Crystal; Symmetry; Case; Theory; Remark; Result; experiment
scandium zinc indium oxide ScZnInO4; R3m; -; GGA-PBEsol; -; "cell length a 3.395 Å; c 26.38 Å; mass per unit volume 5.471 g/cm³; mean nearest-neighbour distance 2.025 Å; In–neighbour distance averaged over the 6 closest atoms 2.218 Å"; -
WTeSe; Pm; 2D form, 2 layers thick; PBE+D3(BJ); -; computed bandgap energy 0.00 eV; -
YSc2N3; P2/m; neutral N vacancy (site 2 of 4), 24-atom cell, from the pure elements; GGA-PBE; -; E_form 3.10 eV; -
scandium aluminate(0 0 1) surface; C2/m; t_film = 19.2 Å; GGA-PBEsol; doubtful: it includes the strain energy of another functional's geometry; specific surface energy 1.02 J m-2; -
alpha-GeSe; Pnma; -; DFT-LDA; -; computed bandgap energy 0.56 eV; band gap = 1.0 eV (single crystal, optical absorption)
intermetallic TiNbMo2(0 1 0) surface; Imm2; t_film = 4.4 Å; GGA-PBEsol; -; "mean nearest-neighbour distance 2.562 Å; extent of the slab's atomic coordinates along the surface normal 2.252 Å; minimum nearest-neighbour distance 2.561 Å"; -
In2GaAlO6; R3; Hg substituting for Al, 1 in 4; r2SCAN0; -; "computed max. energy gap near E_F 2.176 eV; computed electronic gap between occupied and empty levels 0.000 eV; net μ_spin per cell 1 μB; maximum local spin moment 0.181 μB"; -
lead hafnium sulfide PbHfS3; Pnma; -; DFT-LDA; -; formation energy from the elements -1.27 eV atom⁻¹; -
Ge; Ia-3; B substituting for Ge, 1 in 32; GGA-PBE; -; density of states N(E) averaged over approximately E_F ± 0.4 eV 0.193 states/eV per atom; -
vacancy-ordered double perovskite cesium hexachloroplumbate(IV); Fm-3m; (1 1 0) face, t_film = 11.5 Å; HSE06@PBE; -; EA 5.75 eV; -
rutile-type rhodium dioxide(1 1 0) surface; -; t_film = 12.7 Å; optB88-vdW; -; density of states N(E) averaged over approximately E_F ± 0.2 eV 0.788 states/eV per atom; -
intermetallic Co2Ag; I4/mmm; -; PET-OMat-S (machine-learned potential); -; formation energy from the elements 0.27 eV atom⁻¹; -
molybdenum cobalt boride MoCo2B4; Immm; -; GGA-PBEsol; -; formation energy from the elements -0.48 eV atom⁻¹; -
ZrTiC2; P4/mmm; neutral Zr-on-Ti antisite, 32-atom cell; GGA-PBE; -; density of states N(E) averaged over approximately E_F ± 0.4 eV 0.163 states/eV per atom; -
CoNiSi2; Pmc21; (010) surface, 23.0 Å film; GGA-PBE; -; density of states N(E) averaged over approximately E_F ± 0.2 eV 0.393 states/eV per atom; -
magnesium lead iodide MgPb3I8; P2/m; 2D form, 2 layers thick; revPBE+D3(BJ); -; VBM depth below vacuum 5.87 eV; -